Computed values

## TaPt3 (Pmmn)
r2SCAN+rVV10 results
volume: 15.4 Å³ per atom
measured: volume = 15.39 Å³/atom (diffraction)

## Sc2Br3Cl3 (R3)
r2SCAN+D4 results
volume: 28.5 Å³ per atom

## AgHg2AlSe4 (I-42m)
r2SCAN+D4 results
volume: 26.7 Å³ per atom

## ZrIBr (Pnma)
rev-vdW-DF2 results
volume: 28.7 Å³ per atom

## LaRuGe (P4/nmm)
DFT-r2SCAN results
volume: 22.2 Å³ per atom

## Sc2MoO6 (P312)
r2SCAN+rVV10 results
volume: 11.5 Å³ per atom

## MgZn2-type Na2Ba
DFT-r2SCAN results
volume: 47.1 Å³ per atom
measured: volume = 47.33 Å³/atom (diffraction)

## LiRhS2 (P-3m1)
DFT-r2SCAN results
volume: 15.7 Å³ per atom

## HoCuPH (P4/nmm)
DFT-r2SCAN results
volume: 13.6 Å³ per atom

## Tl4SiO4 (P42/n)
DFT-r2SCAN results
volume: 22.2 Å³ per atom

## LaRh2Ge7 (Cmmm)
DFT-r2SCAN results
volume: 19.9 Å³ per atom

## Sn2O3 (P21/c)
DFT-r2SCAN results
volume: 15.3 Å³ per atom

## K3Ga4Al5 (I-4m2)
DFT-r2SCAN results
volume: 24.8 Å³ per atom

## TiSiSe4 (Cmcm)
r2SCAN+rVV10 results
volume: 22.8 Å³ per atom

## Li3(N3)2Cl (C2/m)
r2SCAN+rVV10 results
volume: 11.8 Å³ per atom

## HfH (P42/mmc)
DFT-r2SCAN results
volume: 12.3 Å³ per atom

## Na2BeF4 (P21/c)
DFT-r2SCAN results
volume: 11.0 Å³ per atom
measured: volume = 12.51 Å³/atom (diffraction)

## rock-salt RbBr
r2SCAN+rVV10 results
volume: 40.1 Å³ per atom
measured: volume = 40.65 Å³/atom (diffraction)

## Sm4Mn3Sb2O6 (I4/mmm)
DFT-r2SCAN results
volume: 17.1 Å³ per atom

## LiHfF5 (I-4)
DFT-r2SCAN results
volume: 14.0 Å³ per atom

## ReGaSi (Cmcm)
r2SCAN+rVV10 results
volume: 13.5 Å³ per atom

## ordered Hf0.5Ti0.5C (R-3m)
DFT-PBE results
volume: 11.4 Å³ per atom

## LaRhSi2 (Cmcm)
r2SCAN+rVV10 results
volume: 19.2 Å³ per atom

## Li7Ir2Pb (Cmmm)
DFT-r2SCAN results
volume: 16.0 Å³ per atom

## Pb2Al2O5 (C2/c)
DFT-r2SCAN results
volume: 15.6 Å³ per atom

## Au6Cd7F2 (Immm)
r2SCAN+rVV10 results
volume: 17.5 Å³ per atom

## LaTiTaO6 (Cm)
r2SCAN+rVV10 results
volume: 13.8 Å³ per atom

## SrPb2AuO6 (Cmmm)
DFT-r2SCAN results
volume: 15.3 Å³ per atom

## GdMn2B6 (Immm)
DFT-r2SCAN results
volume: 9.2 Å³ per atom

## CsTi2As2H (P4/mmm)
r2SCAN+rVV10 results
volume: 21.8 Å³ per atom

## LiSrAl (P-6m2)
DFT-PBE results
volume: 28.2 Å³ per atom

## KAcO2 (C2/c)
DFT-r2SCAN results
volume: 19.7 Å³ per atom